Computed values

According to DFT (PBE), MoAg in Cmmm ((100) biaxial strain, ε = +2%) (remark: doubtful) has a cell length a of 3.354 Å, a b of 4.119 Å, a unit-cell edge length c of 4.793 Å, a minimum first-shell coordination distance d_min of Ag of 2.656 Å and a longest Ag bond length in the first coordination shell of 3.160 Å. At the DFT (PBEsol) level, Al3Ga3WO12 in R3 shows an E_f of -2.3 eV atom⁻¹. According to DFT (PBE), ZrTi3Si4 in P21/m (remark: doubtful: the average over energy may be far from the value at the Fermi level itself, and can even change the other way) has a mean density of states in a window of roughly ±0.4 eV centred on EF of 0.403 states/eV per atom. At the SevenNet-0 (machine-learned potential) level, NdAuPb in P63/mmc shows an E_f of -0.6 eV atom⁻¹. At the PBEsol+U level, ZnNi3O4 in R-3m (-2% biaxial strain in the (0001) plane) shows a magnetization M of 0.0 μ_B/atom. At the DFT-LDA level, Bi4P2Te5Se in P3m1 ((10-10) biaxial strain, ε = -2%) shows a theoretical Eg of 0.0 eV. According to r2SCAN meta-GGA, YScSi2O7 in C2 ((001) biaxial strain, ε = +2.4%) has a longest Sc bond length in the first coordination shell of 2.149 Å and an εzz (z normal to the (001) plane) of -2.513 %. According to DFT (PBEsol), Nb4V2C3N3 in P3m1 (+2% biaxial strain in the (11-20) plane) has an εzz (z normal to the (11-20) plane) of -1.587 %. According to PET-OMat-S (machine-learned potential), GaBNP in P3m1 has an E_f of -0.4 eV atom⁻¹. According to SevenNet-l3i5 (machine-learned potential), CdSnO3 in C2/m ((010) biaxial strain, ε = +2%) has a cell volume per atom of 15 Å3/atom. At the DFT (PBEsol) level, Zr3MoN4 in Cmmm ([010] axis strained uniaxially by -0.75%) shows a longest N bond length in the first coordination shell of 2.246 Å and an average transverse strain of 0.119 %. According to DFT (PBE), GaSb in Pmmn has a cell volume per atom of 24 Å3/atom. According to DFT-LDA, K3P in P63/mmc has a cell volume per atom of 32 Å3/atom. Experiment gives ScSe (Fm-3m) a volume of 20.09 Å³/atom (diffraction). According to DFT-LDA, rock-salt ScSe in Fm-3m has a cell volume per atom of 19 Å3/atom. According to MACE-MPA-0 (machine-learned potential), TaNbC2 in P-6m2 has a cell volume per atom of 12 Å3/atom. At the DFT (PBEsol) level, MgZn5O6 in C222 ([001] axis strained uniaxially by -1.5%) shows a hole eff. mass (directional harmonic avg.) of 0.515 mₑ, an E_strain of 0.475 meV/atom and a uniaxial tensile stress (negative in compression) of -0.750 GPa.